## VMoSiGe3 [Cm]
r²SCAN results
volume: 14.3 Å³/atom

## HfCoGa5 [P4/mmm]
PET-OMat-S (machine-learned potential) results
volume: 16.2 Å³/atom

## Hf3Fe4In [R-3m]
r²SCAN results
density of states within about 0.2 eV of the Fermi level: 0.856 states/eV per atom

## SrPtH4 [Immm], sheared by +1.12% between the [001] and [100] axes
LDA results
hole mass (harmonic mean over directions): 0.396 m_e
energy relative to the unstrained cell: 0.074 meV/atom
shear stress: 0.180 GPa

## CaSbO3 [R-3]
rev-vdW-DF2 results
volume: 14.3 Å³/atom

## V2NiRu7Si6 [Fmm2]
r²SCAN results
longest distance from V to its first shell of neighbours: 3.018 Å

## SrCu3InS4 [Ama2]
PET-OMat-S (machine-learned potential) results
lowest optical phonon at the zone centre (negative if imaginary): 29.78 cm⁻¹

## V2Al [I4/mcm]
SOGGA results
net moment: 0.18 μB/atom

## NiPbH6 [R-3m], -2.4% (10-10) biaxial strain
r²SCAN results
calculated smallest direct gap: 2.630 eV

## Mo6SnGe [P4/mmm]
LDA results
remark: doubtful: it includes the strain energy of another functional's geometry
energy of formation: 0.17 eV/atom

## BiBr2I [C2/m]
vdW-DF results
calculated band gap: 2.44 eV

## SiC [P-4m2]
LDA results
density of states within about 0.2 eV of the Fermi level: 0.251 states/eV per atom

## Ag3Sn [P63/mmc], -0.8% (10-10) biaxial strain
PBEsol results
energy relative to the unstrained cell: 0.833 meV/atom
mean in-plane stress, positive in tension: -0.976 GPa

## SrMgCdSi2 [P42/mmc]
r²SCAN results
elastic constant C33: 106.4 GPa
elastic constant C44: 38.46 GPa
Poisson's ratio (Hill average): 0.238
longitudinal speed of sound in a polycrystal: 5.099 km/s
transverse speed of sound in a polycrystal: 2.991 km/s
elastic Debye temperature: 350.2 K

## Rh3ReAs4 [Pm], -1% (001) biaxial strain
r²SCAN results
lattice constant a: 5.628 Å
lattice constant b: 3.492 Å
lattice constant c: 6.321 Å
density: 10.62 g/cm³
mean distance to the nearest neighbour: 2.441 Å
shortest distance from Rh to its first shell of neighbours: 2.448 Å

## CdHg3Mg4S2Se6 [Cm], [010] axis strained uniaxially by -2%
PBEsol+D3(BJ) results
calculated smallest direct gap: 0.485 eV

## Ru3Ag2Co2 [C2/m]
PBEsol results
net moment: 0.42 μB/atom

## IrPt5 [C2/m], 16 GPa
r2SCAN+SOC results
density of states within about 0.2 eV of the Fermi level: 1.328 states/eV per atom

## Al4Co5 [I4/mmm], fixed Fe4Co5 cell
PBEsol results
net moment: 0.38 μB/atom

## Mo4AlGeC2 [P-6m2], +2.4% (10-10) biaxial strain
r2SCAN+rVV10 results
density of states within about 0.2 eV of the Fermi level: 0.565 states/eV per atom
energy relative to the unstrained cell: 17.98 meV/atom
mean in-plane stress, positive in tension: 8.684 GPa

## Cu2MgCl4 [I-42m]
HSE06+BSE results
binding energy of the lowest direct exciton: 0.677 eV
energy of the lowest bright exciton: 2.750 eV
refractive index at 589 nm with excitons: 1.865

## La4PS7 [P-4m2]
r²SCAN results
energy of formation: -1.98 eV/atom

## MnNi2Ga [P4/mmm]
HSE06 results
remark: doubtful: it includes the strain energy of another functional's geometry
energy of formation: -0.37 eV/atom
measured: MnNi2Ga (Fm-3m): formation enthalpy = -119 kJ/mol, or -0.309 eV per atom (give or take 0.04, by high-temperature direct reaction calorimetry)

## PdIn5 [P4/mmm], [110] axis strained uniaxially by +0.75%
PET-OMat-S (machine-learned potential) results
volume: 27.0 Å³/atom

## TiAl3-type InPd3 [I4/mmm]
PBEsol results
density: 11.51 g/cm³
mean distance to the nearest neighbour: 2.773 Å
lattice constant a: 4.084 Å
lattice constant c: 7.505 Å
mean distance from the In site to its 12 nearest neighbours: 2.812 Å
measured: a = 4.1, c = 7.476 Å

## CaCdAs [C2/m]
SevenNet-l3i5+D3(BJ) (machine-learned potential) results
energy of formation: -0.73 eV/atom

## Sc6P4SeS [C2]
PBEsol results
density of states within about 0.4 eV of the Fermi level: 0.298 states/eV per atom

## Fe7Co [R-3m]
SevenNet-0 (machine-learned potential) results
lowest optical phonon at the zone centre (negative if imaginary): 107.7 cm⁻¹

## In3Ga2P4As [I-4m2], 6 GPa
HSE06 results
change in volume: -7.131 %

## PdHgF6 [R-3]
SevenNet-l3i5+D3(BJ) (machine-learned potential) results
lowest optical phonon at the zone centre (negative if imaginary): 92.10 cm⁻¹

## Ti2NbVO8 [P2/m]
MACE-MPA-0 (machine-learned potential) results
remark: without LO-TO splitting
top optical phonon: 768 cm-1

## Ga3BN2P2 [Pm], fixed Ga3BN2As2 cell
PBEsol results
mean distance to the nearest neighbour: 1.926 Å
mean distance from the P site to its first shell of neighbours: 2.600 Å